Simulation summary

Be5CdTe6 (P31m) | r2SCAN (remark: without LO-TO splitting) | top zone-centre optical mode 477 1/cm
VFe4AlSi2 (R-3m), biaxially strained by -2.25% in the (10-10) plane | HISS (remark: without LO-TO splitting) | top zone-centre optical mode 456 1/cm
ScInSe2 (P63/mmc), +1% biaxial strain in the (0001) plane | HSE06 (remark: without LO-TO splitting) | top zone-centre optical mode 295 1/cm
TaCu3 (P63/mmc) | PET-OMat-S (machine-learned potential) (remark: without LO-TO splitting) | top zone-centre optical mode 235 1/cm
Ga2AlP2As (Cm) | GFN1-xTB (tight binding) (remark: without LO-TO splitting) | top zone-centre optical mode 389 1/cm
KCl2 (I4/mmm) | PBEsol (remark: without LO-TO splitting) | top zone-centre optical mode 373 1/cm
zinc-blende gallium antimonide, biaxially strained by -1.5% in the (110) plane | r2SCAN (remark: without LO-TO splitting) | top zone-centre optical mode 232 1/cm; vs lab value: unstrained GaSb (zinc blende, F-43m): highest zone-centre phonon = 225.6 cm⁻¹ (Raman scattering)
TaNbGe (Fmmm), +2% uniaxial strain along [001], other dimensions held | HSE06 (remark: without LO-TO splitting) | top zone-centre optical mode 299 1/cm
BaSrS2O6 (R-3) | r2SCAN+D4 (remark: without LO-TO splitting) | top zone-centre optical mode 967 1/cm
Mg6Ga2N (Fm-3m) | PBEsol (remark: without LO-TO splitting) | top zone-centre optical mode 481 1/cm
K2CdSiSe4 (I-42m), with the lattice vectors of K2CdSiTe4 | PBEsol (remark: without LO-TO splitting) | top zone-centre optical mode 385 1/cm
RuPt (P4/mmm), +4.5% [100]/[001] shear strain | HSE06 (remark: without LO-TO splitting) | top zone-centre optical mode 220 1/cm
HfTi4S10 (C2/m), biaxially strained by -1.6% in the (001) plane | r2SCAN+rVV10 (remark: without LO-TO splitting) | top zone-centre optical mode 383 1/cm
ZnSbAs (P3m1) | HSE06 (remark: without LO-TO splitting) | top zone-centre optical mode 164 1/cm
MoSi2-type Ti2Pd, biaxially strained by -1.5% in the (100) plane | PBEsol (remark: without LO-TO splitting) | top zone-centre optical mode 325 1/cm
Mg2Cu3S4Te (R3m) | r2SCAN (remark: without LO-TO splitting) | top zone-centre optical mode 405 1/cm
Au2CdSiSe4 (I-42m) | LDA (remark: without LO-TO splitting) | top zone-centre optical mode 383 1/cm
ScZr3O (Pm-3m) | PBEsol (remark: without LO-TO splitting) | top zone-centre optical mode 472 1/cm
CaZnSSe (P-4m2) | PET-OMat-S (machine-learned potential) (remark: without LO-TO splitting) | top zone-centre optical mode 321 1/cm
Cd4S3Se (I4/mmm) | vdW-DF-C09 (remark: without LO-TO splitting) | top zone-centre optical mode 255 1/cm
WPt3 (Pm-3m) | r2SCAN (remark: without LO-TO splitting) | top zone-centre optical mode 158 1/cm
HfTi3CN3 (Pm-3m) | HSE06 (remark: without LO-TO splitting) | top zone-centre optical mode 622 1/cm
KAg2SbSe4 (I-42m), biaxially strained by +0.5% in the (100) plane | PBEsol (remark: without LO-TO splitting) | top zone-centre optical mode 239 1/cm
Ta2GaGe (R3m) | PET-OMAD-S (machine-learned potential) (remark: without LO-TO splitting) | top zone-centre optical mode 260 1/cm